First-principles data

Crystal & Symmetry & observed & Functional & Remark & Result \\
\hline
Pt3MnK2Se6 & No. 166 & - & r2SCAN+rVV10 & - & largest atomic moment 3.31 μB; magnetisation 0.00 T; lead of parallel spins over the best other order -14 meV per magnetic atom \\
MnCsCl4 & No. 148 & - & DFT-r2SCAN & - & largest atomic moment 3.61 μB; magnetisation 0.26 T; lead of parallel spins over the best other order 44 meV per magnetic atom \\
FeCoBa3O7 & No. 8 & - & r2SCAN+U & - & largest atomic moment 2.68 μB; magnetisation 0.00 T; lead of parallel spins over the best other order -1 meV per magnetic atom \\
Ta2NbS6 & P63/mcm & - & r2SCAN+rVV10 & - & largest atomic moment 0.50 μB; magnetisation 0.00 T; size of the spin polarisation at Fermi level 0.0 %; lead of parallel spins over the best other order -7 meV per magnetic atom \\
KMnF4 & C2/m & KMnF4 (phase not stated): ordered moment = 3.06 μB (for Mn, 1.6 K, neutron powder diffraction) & r2SCAN+U+rVV10 & the magnetic order is undecided & largest atomic moment 3.23 μB; magnetisation 0.53 T; lead of parallel spins over the best other order 0.0 meV per magnetic atom \\
MoNiSr2O6 & No. 225 & MoNiSr2O6 (I4/m): ordered moment = 1.92 μB (for Ni, 2 K, neutron powder diffraction) & r2SCAN+U & - & largest atomic moment 1.70 μB; magnetisation 0.00 T; lead of parallel spins over the best other order -19 meV per magnetic atom \\
AuCuO2 & No. 194 & - & DFT-r2SCAN & - & largest atomic moment 0.90 μB; magnetisation 0.42 T; size of the spin polarisation at Fermi level 6 %; lead of parallel spins over the best other order 6.5 meV per magnetic atom \\
MgDy3C & No. 221 & - & r2SCAN+rVV10 & 4f moments left out & largest atomic moment 0.23 μB; magnetisation 0.11 T; size of the spin polarisation at Fermi level 38 %; lead of parallel spins over the best other order 72 meV per magnetic atom \\